orthorhombic tridymite (SiO$_2$) (space group #20), uniaxial [010] strain of -3% by non-SCC DFTB (tight binding) -> energy relative to the unstrained structure 2.406 meV per atom, uniaxial stress (tension positive) -1.596 GPa
cubic intermetallic YTl$_3$ (space group #221), at the lattice parameters of YIn$_3$ by WC (remark: doubtful) -> average Fermi velocity 7.733 10⁵ m/s
hexagonal tantalum tungsten sulfide TaWS$_4$ (space group #187) by r2SCAN -> density of electronic states g(E) within roughly 0.2 eV on either side of the Fermi level 0.381 states/eV per atom
MgZn3O4 (space group P3m1), +1.5% uniaxial strain along [0001] by r2SCAN -> calculated bandgap energy 1.67 eV [experiment: Mg0.25Zn0.75O (alloy, wurtzite, P63mc): band gap 3.8 eV (film, 300 K, optical absorption)]
rhombohedral lead palladium germanide Pb$_2$Pd$_3$Ge (space group #166) by PBE -> mean atomic volume 19.7 A^3/atom
Li2BiNbO6 (space group R3) by PBE -> lowest q = 0 optical phonon frequency ν$_{opt}$ (minus sign if imaginary) 139.4 1/cm
trigonal PbGe$_2$Se$_3$ (space group #164), at the lattice parameters of PbSn$_2$Se$_3$ by PET-MAD-S 1.6 (machine-learned potential) -> lowest q = 0 optical phonon frequency ν$_{opt}$ (minus sign if imaginary) -121.0 1/cm
monoclinic platinum palladium germanide PtPdGe$_2$ (space group #11), uniaxial [010] strain of +1.5% by PET-OMat-S (machine-learned potential) -> mean atomic volume 16.8 A^3/atom
rhombohedral SnSiGe$_2$ (space group #160), uniaxial [0001] strain of -1.6% by PBE -> mean atomic volume 25.5 A^3/atom
trigonal cobalt nickel silicide CoNi$_2$Si$_6$ (space group #164), uniaxial [0001] strain of -1.2% by SevenNet-0 (machine-learned potential) -> mean atomic volume 13.2 A^3/atom
tetragonal lead niobium titanium oxide Pb$_2$NbTiO$_6$ (space group #123), uniaxial [110] strain of +2% by PBE -> length of lattice vector a 4.052 Å, length of lattice vector c 8.026 Å, density 8.209 g cm⁻³, mean nearest-neighbour (NN) spacing 2.160 Å, shortest center-to-vertex distance in the O coordination polyhedron 1.993 Å, d$_{max}$ from O to its first coordination shell 2.026 Å
rutile SnO$_2$ by PBE -> calculated minimum direct band gap 0.603 eV [experiment: band gap 3.54 eV (tetragonal, 300 K)]